Simulation summary

Bi2 S3 Sb2 Se3 (space group No. 160), pressure: 3 GPa by PBE+D3(BJ) → volume 24 Å3/atom
Ge1 P2 Yb1 (space group No. 156), in the unit cell of EuGeP2 by DFT-PBEsol → average nearest-neighbour interatomic distance 2.403 Å, mean Yb-site bond distance (CN = 4) 2.742 Å
S7 Te1 W4 (space group No. 156) by GFN1-xTB (tight binding) → electron effective mass m* 0.93 mₑ
pyrochlore ytterbium titanate by DFT-PBEsol → cell parameter a 9.944 Å, density 7.481 g/cm3, average nearest-neighbour interatomic distance 2.002 Å, shortest bond length from Ti to its first coordination sphere 1.945 Å, longest Ti bond length in the first coordination shell 1.945 Å [expt.: a = 10.034 Å (293 K, diffraction), density = 7310 kg/m³]
Ga3AlN2P2 (space group P3m1) by DFT-PBEsol → D(E) averaged from about 0.2 eV below to about 0.2 eV above EF 0.090 states/eV per atom
Ni1 Pd1 Pt2 Si4 (space group No. 6), ε_biax = -2% in the (100) plane by DFT-PBEsol → D(E) averaged from about 0.2 eV below to about 0.2 eV above EF 0.259 states/eV per atom, E_strain 9.936 meV per atom, half-trace of the in-plane stress tensor (compression negative) -5.583 GPa
Nb1 O6 Sr2 Ti1 (space group No. 123), +0.5% uniaxial deformation along [100] by DFT-PBE → D(E) averaged from about 0.2 eV below to about 0.2 eV above EF 0.205 states/eV per atom, E_strain 0.235 meV per atom, uniaxial stress (tension positive) 1.426 GPa
Bi3 Se1 Te2 (space group No. 156) by PET-MAD-S 1.6+D3(BJ) (machine-learned potential) → volume 33 Å3/atom
Ge1 Sb2 Se4, isolated sheet by hybrid DFT (HSE06) → calculated band gap Eg 0.4 eV
MnBr2 (space group C2/m), +1.5% shear strain between [010] and [001] by LDA (VWN) → maximum atom-resolved spin moment 4.370 Bohr magnetons [expt.: unstrained MnBr2 (trigonal, P-3m1): ordered moment = 5 μB (for Mn, 1.35 K)]
B2 Ga3 In1 N6 (space group No. 156) by HSE06@PBE → calculated min. direct gap 2.052 eV
Fe1 Hf1 O6 Sr2 (space group No. 225), AFM, alternating (111) planes by DFT-PBE (remark: doubtful) → D(E) averaged from about 0.4 eV below to about 0.4 eV above EF 0.337 states/eV per atom
Hf1 O6 Sn1 Zr1 (space group No. 156), pressure: 15 GPa by DFT-PBEsol → electron effective mass m* 0.78 mₑ
Ge9 Si1 (space group No. 119), ε_biax = +1.2% in the (001) plane by DFT (r2SCAN) → lattice strain perpendicular to the (001) planes -0.846 %
alpha-quartz silica (space group No. 154), +1.5% uniaxial deformation along [1-100] by hybrid DFT (HSE06) → calculated band gap Eg 7.6 eV [expt.: unstrained SiO2 (α-quartz, P3121): band gap = 8.9 eV]
Al2 N1 P1 (space group No. 160) by PBE+D3 → E_form -0.8 eV per atom